First-principles data

Cs3LaI6 (space group P42/m) by r²SCAN+rVV10 → phonon cut-off frequency ν$_{max}$ 156 cm^-1, maximum ω$_{LO}$(Γ) 156 cm^-1, average phonon frequency 61 cm^-1, Debye characteristic temperature from the first moment of the phonon spectrum 117 K, largest gap in the vibrational density of states (VDOS) 17 cm^-1, energy of zero-point lattice vibrations 11.4 meV atom⁻¹
tetragonal Ba$_{5}$OSe$_{4}$ (space group No. 79) by r²SCAN+rVV10 → phonon cut-off frequency ν$_{max}$ 316 cm^-1, maximum ω$_{LO}$(Γ) 301 cm^-1, average phonon frequency 107 cm^-1, Debye characteristic temperature from the first moment of the phonon spectrum 206 K, largest gap in the vibrational density of states (VDOS) 42 cm^-1, energy of zero-point lattice vibrations 19.9 meV atom⁻¹
gamma-titanium monohydride (space group No. 131) by r2SCAN meta-GGA → phonon cut-off frequency ν$_{max}$ 1449 cm^-1, average phonon frequency 772 cm^-1, Debye characteristic temperature from the first moment of the phonon spectrum 1481 K, largest gap in the vibrational density of states (VDOS) 874 cm^-1, energy of zero-point lattice vibrations 143.6 meV atom⁻¹, specific heat c$_{v}$ at 298 K 0.503 kJ/(kg K)
triclinic PbBiO(PO$_{4}$) (space group No. 2) by r2SCAN meta-GGA → phonon cut-off frequency ν$_{max}$ 1080 cm^-1, maximum ω$_{LO}$(Γ) 1080 cm^-1, average phonon frequency 376 cm^-1, Debye characteristic temperature from the first moment of the phonon spectrum 722 K, largest gap in the vibrational density of states (VDOS) 338 cm^-1, energy of zero-point lattice vibrations 70.0 meV atom⁻¹
Li2HgBr4 (space group I-4) by r²SCAN+rVV10 → phonon cut-off frequency ν$_{max}$ 363 cm^-1, maximum ω$_{LO}$(Γ) 361 cm^-1, average phonon frequency 151 cm^-1, Debye characteristic temperature from the first moment of the phonon spectrum 289 K, largest gap in the vibrational density of states (VDOS) 123 cm^-1, energy of zero-point lattice vibrations 28.0 meV atom⁻¹
LaYS3 (space group Pnma) by r2SCAN meta-GGA → phonon cut-off frequency ν$_{max}$ 333 cm^-1, maximum ω$_{LO}$(Γ) 333 cm^-1, average phonon frequency 184 cm^-1, Debye characteristic temperature from the first moment of the phonon spectrum 352 K, largest gap in the vibrational density of states (VDOS) 0 cm^-1, energy of zero-point lattice vibrations 34.2 meV atom⁻¹
cubic Sc$_{2}$InS$_{4}$ (space group No. 227) by r2SCAN meta-GGA → phonon cut-off frequency ν$_{max}$ 335 cm^-1, average phonon frequency 201 cm^-1, Debye characteristic temperature from the first moment of the phonon spectrum 387 K, largest gap in the vibrational density of states (VDOS) 7 cm^-1, energy of zero-point lattice vibrations 37.5 meV atom⁻¹, specific heat c$_{v}$ at 298 K 0.480 kJ/(kg K)
cubic CoAlCr$_{4}$S$_{8}$ (space group No. 216) by r2SCAN meta-GGA → phonon cut-off frequency ν$_{max}$ 445 cm^-1, maximum ω$_{LO}$(Γ) 444 cm^-1, average phonon frequency 260 cm^-1, Debye characteristic temperature from the first moment of the phonon spectrum 498 K, largest gap in the vibrational density of states (VDOS) 16 cm^-1, energy of zero-point lattice vibrations 48.3 meV atom⁻¹
rhombohedral Na$_{4}$OsH$_{6}$ (space group No. 167) by r2SCAN meta-GGA → phonon cut-off frequency ν$_{max}$ 1820 cm^-1, average phonon frequency 624 cm^-1, Debye characteristic temperature from the first moment of the phonon spectrum 1197 K, largest gap in the vibrational density of states (VDOS) 598 cm^-1, energy of zero-point lattice vibrations 116.0 meV atom⁻¹, specific heat c$_{v}$ at 298 K 0.560 kJ/(kg K)
Mo$_{6}$Co$_{7}$ mu phase by r2SCAN meta-GGA → phonon cut-off frequency ν$_{max}$ 341 cm^-1, average phonon frequency 186 cm^-1, Debye characteristic temperature from the first moment of the phonon spectrum 357 K, largest gap in the vibrational density of states (VDOS) 0 cm^-1, energy of zero-point lattice vibrations 34.6 meV atom⁻¹, specific heat c$_{v}$ at 298 K 0.305 kJ/(kg K)
orthorhombic Au$_{2}$O$_{3}$ (gold(III) oxide) (space group No. 43) by r2SCAN meta-GGA → phonon cut-off frequency ν$_{max}$ 657 cm^-1, maximum ω$_{LO}$(Γ) 657 cm^-1, average phonon frequency 353 cm^-1, Debye characteristic temperature from the first moment of the phonon spectrum 677 K, largest gap in the vibrational density of states (VDOS) 126 cm^-1, energy of zero-point lattice vibrations 65.6 meV atom⁻¹
Rb2Hg(SeO3)2 (space group R-3m) by r2SCAN meta-GGA → phonon cut-off frequency ν$_{max}$ 808 cm^-1, average phonon frequency 274 cm^-1, Debye characteristic temperature from the first moment of the phonon spectrum 525 K, largest gap in the vibrational density of states (VDOS) 203 cm^-1, energy of zero-point lattice vibrations 50.9 meV atom⁻¹, specific heat c$_{v}$ at 298 K 0.362 kJ/(kg K)
cubic Ba$_{2}$FeUO$_{6}$ (space group No. 225) by r²SCAN+U → phonon cut-off frequency ν$_{max}$ 740 cm^-1, average phonon frequency 265 cm^-1, Debye characteristic temperature from the first moment of the phonon spectrum 508 K, largest gap in the vibrational density of states (VDOS) 139 cm^-1, energy of zero-point lattice vibrations 49.2 meV atom⁻¹, specific heat c$_{v}$ at 298 K 0.319 kJ/(kg K)
monoclinic SrAl$_{2}$Si$_{2}$O$_{8}$ (strontium aluminosilicate) (space group No. 15) by r2SCAN meta-GGA → phonon cut-off frequency ν$_{max}$ 1139 cm^-1, maximum ω$_{LO}$(Γ) 1139 cm^-1, average phonon frequency 490 cm^-1, Debye characteristic temperature from the first moment of the phonon spectrum 940 K, largest gap in the vibrational density of states (VDOS) 155 cm^-1, energy of zero-point lattice vibrations 91.2 meV atom⁻¹
triclinic Ag$_{2}$(O$_{2}$)F$_{3}$ (space group No. 2) by r2SCAN meta-GGA (remark: has imaginary modes; may be too low, without LO-TO splitting) → phonon cut-off frequency ν$_{max}$ 1436 cm^-1
Th2S3-type titanium(III) oxide by r²SCAN+U → phonon cut-off frequency ν$_{max}$ 694 cm^-1, maximum ω$_{LO}$(Γ) 694 cm^-1, average phonon frequency 396 cm^-1, Debye characteristic temperature from the first moment of the phonon spectrum 760 K, largest gap in the vibrational density of states (VDOS) 0 cm^-1, energy of zero-point lattice vibrations 73.7 meV atom⁻¹; vs observed: Ti2O3 (R-3c): Debye temperature 674 K (calorimetric, specific heat)
BaZn2Si2 (space group I4/mmm) by r2SCAN meta-GGA → phonon cut-off frequency ν$_{max}$ 373 cm^-1, average phonon frequency 169 cm^-1, Debye characteristic temperature from the first moment of the phonon spectrum 324 K, largest gap in the vibrational density of states (VDOS) 64 cm^-1, energy of zero-point lattice vibrations 31.4 meV atom⁻¹, specific heat c$_{v}$ at 298 K 0.360 kJ/(kg K)
Mg2TeSe (space group P3m1) by r²SCAN+rVV10 → phonon cut-off frequency ν$_{max}$ 327 cm^-1, maximum ω$_{LO}$(Γ) 327 cm^-1, average phonon frequency 174 cm^-1, Debye characteristic temperature from the first moment of the phonon spectrum 334 K, largest gap in the vibrational density of states (VDOS) 73 cm^-1, energy of zero-point lattice vibrations 32.4 meV atom⁻¹
ScCu2 (space group I4/mmm) by r2SCAN meta-GGA → phonon cut-off frequency ν$_{max}$ 291 cm^-1, average phonon frequency 163 cm^-1, Debye characteristic temperature from the first moment of the phonon spectrum 312 K, largest gap in the vibrational density of states (VDOS) 16 cm^-1, energy of zero-point lattice vibrations 30.2 meV atom⁻¹, specific heat c$_{v}$ at 298 K 0.410 kJ/(kg K)
Nd3RuO7 (space group Amm2) by r2SCAN meta-GGA → phonon cut-off frequency ν$_{max}$ 735 cm^-1, average phonon frequency 316 cm^-1, Debye characteristic temperature from the first moment of the phonon spectrum 606 K, largest gap in the vibrational density of states (VDOS) 0 cm^-1, energy of zero-point lattice vibrations 58.8 meV atom⁻¹, specific heat c$_{v}$ at 298 K 0.341 kJ/(kg K)
orthorhombic KInF$_{4}$ (potassium tetrafluoroindate) (space group No. 62) by r2SCAN meta-GGA → phonon cut-off frequency ν$_{max}$ 560 cm^-1, average phonon frequency 228 cm^-1, Debye characteristic temperature from the first moment of the phonon spectrum 437 K, largest gap in the vibrational density of states (VDOS) 62 cm^-1, energy of zero-point lattice vibrations 42.3 meV atom⁻¹, specific heat c$_{v}$ at 298 K 0.573 kJ/(kg K)
monoclinic gallium telluride by r²SCAN+rVV10 → phonon cut-off frequency ν$_{max}$ 285 cm^-1, average phonon frequency 135 cm^-1, Debye characteristic temperature from the first moment of the phonon spectrum 258 K, largest gap in the vibrational density of states (VDOS) 50 cm^-1, energy of zero-point lattice vibrations 25.0 meV atom⁻¹, specific heat c$_{v}$ at 298 K 0.242 kJ/(kg K); vs observed: Debye temperature 158 K (monoclinic)
diopside-type CaMgGe$_{2}$O$_{6}$ by r2SCAN meta-GGA → phonon cut-off frequency ν$_{max}$ 912 cm^-1, maximum ω$_{LO}$(Γ) 912 cm^-1, average phonon frequency 392 cm^-1, Debye characteristic temperature from the first moment of the phonon spectrum 753 K, largest gap in the vibrational density of states (VDOS) 83 cm^-1, energy of zero-point lattice vibrations 73.0 meV atom⁻¹
monoclinic AgMo(SO$_{4}$)$_{2}$ (space group No. 12) by r²SCAN+U → phonon cut-off frequency ν$_{max}$ 1285 cm^-1, maximum ω$_{LO}$(Γ) 1285 cm^-1